At the PBEsol level, the (11-20) surface of VO [R-3m] (5.3 Å film) shows a magnetic moment of 0.13 Bohr magnetons per atom.
According to HSE12, the Pt$_5$Ag$_6$ (100) surface [No. 12] (9.1 Å slab) has an electronic density of states near the Fermi level (within about 0.2 eV) of 0.327 states/eV per atom.
According to PBEsol, the (110) facet of magnesium germanium nitride (MgGeN$_2$) [No. 122] (5.0 Å slab) has a theoretical band gap E$_g$ of 1.45 eV. In the lab, MgGeN2 (Pna21) shows a band gap of 4.28 eV (film, optical transmittance).
According to HSEsol, ZrMnZnCu$_3$ [No. 160] has a magnetic moment of 0.66 Bohr magnetons per atom.
At the mBEEF level, a neutral K-site vacancy in potassium astatide (KAt) [No. 225] (32-site supercell) shows a total spin moment per cell of 1.003 μ_B and a largest on-site spin moment of 0.103 μ_B.
At the r2SCAN level, a neutral Cl-site vacancy in SrClBr [No. 129] (24-site supercell) shows a total spin moment per cell of 1 μ_B and a largest on-site spin moment of 0.034 μ_B.
According to r2SCAN, Ca8As5S [I-4] has an electronic density of states near the Fermi level (within about 0.4 eV) of 0.470 states/eV per atom.
According to HISS, Pd substituting for Ag (site 3 of 4) in Ba$_3$Ag$_8$ [No. 71] (Pd doping level: 12.5%) has an electronic density of states near the Fermi level (within about 0.4 eV) of 0.316 states/eV per atom.
At the HSE06 level, Ta2C [P-31m] shows a theoretical band gap E$_g$ of 0.00 eV. In experiments on Ta2C (hexagonal L'3 type, P63/mmc), the band gap is 0 eV (a metal, no gap).
At the OFR2 level, neutral antisite Ga on the Mg sublattice in MgGa$_5$ [No. 155] (24-site supercell) shows an electronic density of states near the Fermi level (within about 0.4 eV) of 0.369 states/eV per atom.
At the MACE-MPA-0 (machine-learned potential) level, Ca2Au2Cu [Immm] shows a B$_0$ of 54 GPa.
According to r2SCAN, the (010) facet of calcium metatantalate (CaTa$_2$O$_6$) [No. 12] (7.6 Å slab) has a valence band maximum below the vacuum level of 6.77 eV.
According to HSE12, the Y$_6$CoCu$_5$ (001) surface [No. 71] (7.2 Å slab) (remark: doubtful: it includes the strain energy of another functional's geometry) has a surface energy per unit area of 1.15 J/m2.
According to MACE-MPA-0 (machine-learned potential), C substituting for Se in chalcopyrite AgAlSe2 [I-42d] (1 in 16) has a substitutional energy of 3.68 eV.
According to r2SCAN, InGaAsSb [No. 17] has an average volume per atom of 28.7 Å³/atom.
At the LDA level, a freestanding sheet of InGa$_3$TeSe$_3$ [No. 8] (1-layer slab) (remark: doubtful) shows a valence band maximum below the vacuum level of 5.41 eV.
At the r2SCAN level, P substituting for Si (site 1 of 6) in Si3C2Ge [P1] (1 in 12) shows a substitutional energy of 1.47 eV.
At the LDA+SOC level, MnPt$_2$Cu$_6$ [No. 12] (remark: not the ground state) shows a theoretical band gap E$_g$ of 0.00 eV.
At the PBEsol level, NiAg2Cu2Ir2 [Cm] (remark: doubtful: the cell and its end members may not have kept one structure) shows an energy relative to the composition-weighted average of NiAg$_2$Cu$_4$ and NiAg$_2$Ir$_4$ in their Cm forms of 94.86 meV atom⁻¹.
According to HISS, Sn$_2$GeSi [No. 8] has an electronic density of states near the Fermi level (within about 0.4 eV) of 0.009 states/eV per atom.
At the rev-vdW-DF2 level, HfTa$_3$N$_6$ [No. 11] shows an electronic density of states near the Fermi level (within about 0.4 eV) of 0.222 states/eV per atom.
At the HSE06+D3 level, a freestanding sheet of Sb$_2$SeTe$_2$ [No. 10] (3 ML) shows a theoretical minimum direct band gap of 0.625 eV. In the lab, bulk Sb2SeTe2 (alloy, R-3m) shows a band gap of 0.42 eV (98 K, FTIR).
At the HISS level, CoTeMoO6 [P21212] (remark: not the ground state) shows a magnetic moment of 0.33 Bohr magnetons per atom.
According to GW (G0W0@HSE06), hexagonal InGaO$_3$ has a theoretical widest band gap in the vicinity of the Fermi level of 3.905 eV and a theoretical energy gap between occupied and unoccupied states of 3.905 eV. In experiments on InGaO3 (β-Ga2O3 type, C2/m), the band gap is 3.3 eV (approximate).
According to PBEsol, H substituting for O in BaCu$_2$O$_2$ [No. 141] (1 of 12 replaced) has a substitutional energy of 4.04 eV.
At the r2SCAN level, S substituting for O (site 4 of 4) in La$_3$InO$_6$ [No. 36] (1 of 24 replaced) shows a substitutional energy of 2.44 eV.
According to r2SCAN+D3(BJ), 1T-platinum(IV) selenide has a unit-cell parameter a of 3.733 angstrom and a cell length c of 5.202 angstrom. In the lab, it shows a = 3.75, c = 5.06 Å (hexagonal).
At the BEEF-vdW level, Mg$_4$SnSb [No. 123] shows an electronic density of states near the Fermi level (within about 0.2 eV) of 0.442 states/eV per atom.
At the r2SCAN level, the MnAu$_3$ (0001) surface [No. 194] (9.4 Å slab) (remark: not the ground state) shows a surface energy per unit area of 0.99 J/m2.
According to GW (G0W0@r2SCAN), TiN$_3$Cl$_3$ [No. 2] has a theoretical widest band gap in the vicinity of the Fermi level of 4.375 eV and a theoretical energy gap between occupied and unoccupied states of 4.375 eV.
According to PET-MAD-S 1.6 (machine-learned potential), K$_2$HOBr [No. 11] has an average volume per atom of 23.0 Å³/atom.
At the HSE12 level, the CdZn$_4$SSe$_4$ (100) surface [No. 119] (8.0 Å slab) shows an electron affinity of 3.49 eV.